Calculated properties

formula & symmetry & system & method & remark & result & lab value \\
\hline
C$_{24}$H$_{12}$Cl$_6$ & P$\bar{1}$ & - & HSE06+D3(BJ) & - & calculated smallest valence-to-conduction band gap at the same k-point 2.158 eV & - \\
KHBr$_2$ & R$\bar{3}$m & - & hybrid DFT (HSE06) & - & calculated smallest valence-to-conduction band gap at the same k-point 5.601 eV; VRH shear modulus G 1.77 GPa; E$_{Hill}$ 5.00 GPa; C11 10.74 GPa; C12 6.94 GPa; C13 8.37 GPa & - \\
Cs$_2$Rb$_2$KCuSb$_2$ & R$\bar{3}$m & biaxially strained by +2% in the (10$\bar{1}$0) plane, cell otherwise fixed & DFT (r2SCAN) & - & calculated smallest valence-to-conduction band gap at the same k-point 1.149 eV & - \\
CSe$_2$ & Cmce & - & BEEF-vdW & - & calculated smallest valence-to-conduction band gap at the same k-point 2.570 eV & - \\
ordered Mg$_{0.8}$Zn$_{0.2}$Se$_{0.2}$Te$_{0.8}$ & Cm & - & DFT-PBEsol & - & calculated smallest valence-to-conduction band gap at the same k-point 1.929 eV & - \\
ordered PbZnS$_{1.5}$Te$_{0.5}$ & Amm2 & P = 1 GPa & SCAN0 & - & calculated smallest valence-to-conduction band gap at the same k-point 2.484 eV & - \\
C$_4$Te$_6$ & P2$_1$/c & - & HSE06+D3(BJ) & - & calculated smallest valence-to-conduction band gap at the same k-point 0.939 eV & - \\
Li$_7$NbO$_6$ & R3 & under biaxial strain of -1% in the (11$\bar{2}$0) plane & HSE06@PBE & - & calculated smallest valence-to-conduction band gap at the same k-point 6.092 eV & - \\
Ag$_2$CdSnS$_4$ & Ama2 & using the Ag$_2$ZnSnS$_4$ cell parameters & hybrid DFT (HSE06) & - & calculated smallest valence-to-conduction band gap at the same k-point 1.201 eV & - \\
C$_5$H$_{10}$CdN$_4$O$_4$S$_2$ & P2$_1$2$_1$2$_1$ & P = 2 GPa & rVV10 & - & calculated smallest valence-to-conduction band gap at the same k-point 3.697 eV & - \\
Ga4C2SSe & I-4 & on the lattice of Al4C2SSe & DFT-PBEsol & - & calculated smallest valence-to-conduction band gap at the same k-point 1.335 eV & - \\
stannite-type Cu$_2$CdSiTe$_4$ & - & - & DFT (r2SCAN) & - & calculated smallest valence-to-conduction band gap at the same k-point 0.741 eV & - \\
Ga$_2$B$_2$P$_3$Sb & R3m & - & hybrid DFT (HSE06) & - & calculated smallest valence-to-conduction band gap at the same k-point 1.336 eV; orientationally averaged effective hole mass (harmonic average) 0.246 m₀ & - \\
CsAu$_2$Br$_3$ & Cmcm & - & HSE03 & - & calculated smallest valence-to-conduction band gap at the same k-point 2.420 eV & - \\
C$_2$Br$_4$ & P2$_1$/c & P = 2 GPa & SG4 & - & calculated smallest valence-to-conduction band gap at the same k-point 3.315 eV & - \\
SnTaO$_3$ & C2 & - & DFT (r2SCAN) & doubtful: the gap is so narrow that the bands may be crossed or inverted & calculated smallest valence-to-conduction band gap at the same k-point 0.151 eV & - \\
ordered Sc$_{0.25}$In$_{0.25}$Al$_{0.5}$N & Cmmm & - & DD-r²SCANH & - & calculated smallest valence-to-conduction band gap at the same k-point 4.035 eV & - \\
C$_4$H$_{21}$NO$_6$ & P2$_1$/m & - & DD-r²SCANH & - & calculated smallest valence-to-conduction band gap at the same k-point 8.824 eV & - \\
CaAgAuGeS4 & C2 & - & hybrid DFT (HSE06) & - & calculated smallest valence-to-conduction band gap at the same k-point 1.492 eV; orientationally averaged effective hole mass (harmonic average) 0.404 m₀ & - \\
HfMo$_2$O$_8$ & P$\bar{3}$m1 & - & sX-LDA & - & calculated smallest valence-to-conduction band gap at the same k-point 4.664 eV & - \\
Pb$_3$SnS$_2$Se$_2$ & Pmm2 & uniaxial strain ∥ [100]: +1.5% & hybrid DFT (HSE06) & - & calculated smallest valence-to-conduction band gap at the same k-point 0.399 eV & - \\
Ca$_3$SiO & Pnma & P = 1.5 GPa & evGW0@r²SCAN & - & calculated smallest valence-to-conduction band gap at the same k-point 0.878 eV & Ca3SiO (Pnma) at ambient pressure: band gap 0.87 eV (powder, diffuse reflectance) \\
RbLuS$_2$ & P6$_3$/mmc & - & hybrid DFT (HSE06) & - & calculated smallest valence-to-conduction band gap at the same k-point 4.225 eV & - \\
Sn4Se3SC4N4F4 & Pm & +1.5% biaxial strain in the (001) plane, other dimensions held & B3PW91 & - & calculated smallest valence-to-conduction band gap at the same k-point 4.066 eV & - \\
Na$_2$La$_2$SbCl$_5$ & I4/mmm & P = 1 GPa & GW (G₀W₀@r²SCAN) & - & calculated smallest valence-to-conduction band gap at the same k-point 0.364 eV & - \\
LaScAl$_2$O$_6$ & P$\bar{3}$m1 & - & TASK & - & calculated smallest valence-to-conduction band gap at the same k-point 5.085 eV & - \\
Cs$_6$AgAuSe$_2$ & P$\bar{6}$m2 & - & DD-r²SCANH & - & calculated smallest valence-to-conduction band gap at the same k-point 3.079 eV & - \\
K$_2$Li$_4$UO$_6$ & P$\bar{3}$m1 & - & DFT-PBEsol & - & calculated smallest valence-to-conduction band gap at the same k-point 2.292 eV & - \\
CdGa$_4$Se$_7$ & C2/c & - & evGW0@r²SCAN & - & calculated smallest valence-to-conduction band gap at the same k-point 1.146 eV & - \\
Ba$_2$Sc$_2$O$_5$ & Pbam & - & RS-DDH & - & calculated smallest valence-to-conduction band gap at the same k-point 4.904 eV; median optical transition energy 10.41 eV & - \\
ordered Ca$_2$Mg$_{0.5}$Cd$_{0.5}$PAs & Cm & under biaxial strain of -0.5% in the (001) plane & r²SCANh & - & calculated smallest valence-to-conduction band gap at the same k-point 2.273 eV & - \\
monoclinic AlNbO$_4$ & C2/m & uniaxial strain ∥ [010]: +0.75% & hybrid DFT (HSE06) & - & calculated smallest valence-to-conduction band gap at the same k-point 5.450 eV; E$_{strain}$ 0.583 meV/atom; uniaxial stress (+ tensile, − compressive) 2.137 GPa & - \\